First-principles data

Compound	Symmetry	System	Theory	Remark	Result	lab value
Li2AgF3	P-3m1, No. 164	P = 1.5 GPa	DFT (PBEsol)	-	median energy of optical transitions 7.915 eV	-
C2H6Se6	P2_1/c, No. 14	-	HSE06+D3(BJ)	-	average volume per atom 18.0 Å³/atom	-
Mo7Ni	Im-3m, No. 229	in the Ta7Ni lattice	DFT (PBEsol)	-	magnetic moment 0.00 μ_B/atom	-
ScPdGa	P-62m	-	DFT-LDA	-	N(E) within ~0.2 eV of EF 0.699 states/eV per atom	-
Hg3HfSe2Br6	P21/c	-	hybrid DFT (HSE06)	-	minimum first-shell coordination distance d_min of Se 2.528 Å; longest center-to-vertex distance in the Se coordination polyhedron 2.552 Å	-
Li2PbSnS2Se2	P-42_1m, No. 113	-	AM05	doubtful: it includes the strain energy of another functional's geometry	ΔE vs. C2 order -6.908 meV per atom	-
TaMoIr2Co4	Cmmm	+1.5% uniaxial strain along [001]	PET-OMat-S (machine-learned potential)	-	strain-induced change in total energy 2.231 meV per atom; tension-positive uniaxial stress 3.697 GPa	-
ordered GaTe0.5S0.5	R3m, No. 160	ε_[1-100] = -2%, uniaxial	PBEsol+D3(BJ)	-	calculated min. direct gap 0.377 eV	-
PtPd2Cu	P4/mmm, No. 123	-	MS2	-	N(E) within ~0.2 eV of EF 0.932 states/eV per atom; ⟨vF⟩ 4.050 10⁵ m/s	-
SiGeSb2Se6	R-3	R-3 order with 100% unlike pairs	revPBE0	doubtful: it includes the strain energy of another functional's geometry	ΔE vs. R3 order -0.062 meV per atom	-
PbMn2S6	P-31m, No. 162	-	SevenNet-l3i5 (machine-learned potential)	not the ground state; doubtful: it relaxed to a cell whose proportions differ from the given one's by over 8%	enthalpy of formation -0.38 eV per atom	-
Ta3Ru4Zn	R-3m, No. 166	in the V3Ru4Zn lattice	N12	-	N(E) within ~0.2 eV of EF 0.323 states/eV per atom	-
barium metaniobate	Pmma, No. 51	-	GAM	-	enthalpy of formation -2.45 eV per atom	-
CoPt6Fe5	Cmmm, No. 65	-	OFR2	-	N(E) within ~0.4 eV of EF 0.677 states/eV per atom; spin polarization around the Fermi energy -39.67 %; largest on-site spin moment 3.055 μ_B	-
KNCO	R3m, No. 160	-	DFT-LDA	-	average volume per atom 18.0 Å³/atom	-
HfNb2NiSi4	Pm, No. 6	-	DFT (r2SCAN)	-	average volume per atom 15.1 Å³/atom	-
C2H6Hg	P2_1/c, No. 14	-	HSE06+D3	-	ρ_calc 3.797 g cm⁻³; average distance from each atom to its closest neighbor 1.204 Å; unit-cell parameter a 7.431 Å; unit cell dimension b 7.902 Å; c-axis lattice parameter 7.822 Å; lattice parameter β (conventional cell) 118.5 deg	-
Ba2RuCoO6	Fm-3m	-	SevenNet-0 (machine-learned potential)	-	average volume per atom 13.5 Å³/atom	-
Er-211	Immm, No. 71	-	DFT (PBEsol)	-	ρ_calc 8.565 g cm⁻³; average distance from each atom to its closest neighbor 2.206 Å; unit-cell parameter a 3.638 Å; unit cell dimension b 5.710 Å; c-axis lattice parameter 11.49 Å; mean bond length between the Cu site and its 2 nearest neighbours 1.819 Å	-
thortveitite-type indium digermanate	C2/m, No. 12	-	DFT-LDA	-	reciprocal of the direction-averaged inverse hole effective mass 1.178 m_e	-
2H-ScCuO2	P63/mmc	+2.4% shear strain between [1-100] and [11-20]	DFT (r2SCAN)	-	calculated min. direct gap 2.619 eV	unstrained ScCuO2 (3-layer polytype, R-3m): optical gap 3.88 eV (powder, UV-vis absorption spectra)
strontium monoxide	Pm-3m, No. 221	P = 15 GPa	PBEsol+D3	-	electron effective mass m* 0.42 m_e	SrO (Fm-3m) at ambient pressure: electron mass 0.77 m_e (polaron, Hall mobility)
MgCo2BiO6	R3, No. 146	P = 12 GPa	PBEsol+DMFT	-	calculated electronic band gap 0.00 eV	-
zirconium tritelluride	P4/nmm, No. 129	-	DFT-LDA	doubtful	N(E) within ~0.2 eV of EF 0.687 states/eV per atom	-